Calculated properties

Formula, Symmetry, System, experiment, Theory, Remark, Result
Co12NdB6(11-23) surface, "R-3m, No. 166", -, -, r2SCAN, -, work function Φ 4.60 eV
beta-K2Te2, P63/mmc, -, -, HSE06, -, calculated bandgap energy 1.45 eV
6H-TcBaO3(21-30) surface, "P63/mmc, No. 194", -, -, r2SCAN, -, E_vac − E_VBM 3.36 eV
tetragonal Cu2S, -, -, "density = 5.93 g/cm³ (tetragonal, quenched high-pressure form, specific gravity); Cu2S (phase not stated): cohesive energy = 3.55 eV per atom (heats of formation)", r2SCAN, -, ρ_calc 6.05 g/cm³; signed distance to the hull of all other phases (positive above) 25 meV/atom; atomisation energy per atom 3.78 eV atom⁻¹
Hf20Si12B, "P2/m, No. 10", -, -, r2SCAN, -, B0 151 GPa
WZr3N6, "Cmc21, No. 36", -, -, G0W0 with the Bethe-Salpeter equation (from r²SCAN), "estimated for the indirect exciton, with the direct one at 2.66 eV", calculated optical bandgap at the G0W0/BSE level 2.34 eV
enargite-type Cu3PSe4, -, -, -, DD-r²SCANH with spin-orbit coupling, -, difference between the lowest direct and fundamental band gaps (E_dir − Eg) in DD-r2SCANH 0.00 eV
Na3BiO4, P2/c, -, -, r2SCAN, -, ρ_calc 5.48 g/cm³; signed distance to the hull of all other phases (positive above) -73 meV/atom; atomisation energy per atom 3.64 eV atom⁻¹
Ni4NbAs2, "P42/mnm, No. 136", -, -, r2SCAN, -, ρ_calc 8.93 g/cm³; signed distance to the hull of all other phases (positive above) 24 meV/atom; atomisation energy per atom 4.74 eV atom⁻¹; density of states at the Fermi level 0.74 per eV per atom
Ti5Si3, "P63/mcm, No. 193", -, "shear modulus = 96 GPa (single crystal, Hill average of elastic constants measured by resonance), Young's modulus = 235 GPa (polycrystal, nanoindentation at 50 mN)", r2SCAN, -, elastic shear modulus 103 GPa; modulus of elasticity 250 GPa
Pd2La2O5, "P42/m, No. 84", -, volume = 14.05 Å³/atom (diffraction), r²SCAN+rVV10, -, volume 13.9 Å^3/atom
InZrCu2, "Fm-3m, No. 225", "temperature: 1150, phases: both", -, r2SCAN, -, volume of the crystal at 1150 K from ab initio molecular dynamics 17.07 Å^3/atom
Lu2BaS4(101) surface, "Pnma, No. 62", -, -, r2SCAN, -, surface energy 0.79 J/m^2
CrRb2Se3, "Cmcm, No. 63", -, -, r²SCAN+U, -, ρ_calc 4.04 g/cm³; signed distance to the hull of all other phases (positive above) 97 meV/atom; density of states at the Fermi level 0.39 per eV per atom
Sr2BeN2, C2/m, -, -, diffusion Monte Carlo on cohesion (with LDA's fixed nodes), -, diffusion Monte Carlo cohesive energy 4.14 eV atom⁻¹
GaNiLa2(100) surface, "P21/m, No. 11", no spin, -, r²SCAN+rVV10, -, surface energy 0.98 J/m^2
cementite-type Co3C, -, -, -, r2SCAN, -, volume 9.0 Å^3/atom
Y2Cl3, "C2/m, No. 12", -, "optical gap = 1.14 eV (at room temperature, from optical reflectance, on a pressed powder)", G₀W₀@HSE06, -, minimum direct G0W0 band gap (HSE06 starting point) 1.79 eV; G0W0 offset of the lowest direct gap above the band gap (HSE06 starting point) 0.13 eV
NaGe2N3, "Cmc21, No. 36", -, -, r2SCAN, -, enthalpy of formation -0.34 eV atom⁻¹
Nb4CoSi, P4/mcc, "(201) surface, no spin", -, r2SCAN, -, work function Φ 3.97 eV
AgNaAs, "Imm2, No. 44", -, -, r2SCAN, -, calculated bandgap energy 0.00 eV
CsBrF6, R-3, -, volume = 17.48 Å³/atom (diffraction), r2SCAN, -, volume 18.0 Å^3/atom
TaMnO4, "P-1, No. 2", -, -, r²SCAN+U, -, maximum on-site magnetic moment 3.33 Bohr magnetons; magnetic polarization J 0.00 T; energy change from FM to the most stable non-FM ordering -15 meV per magnetic atom
Cu2RbBr3, "Cmcm, No. 63", -, -, r²SCAN+rVV10, -, volume 27.1 Å^3/atom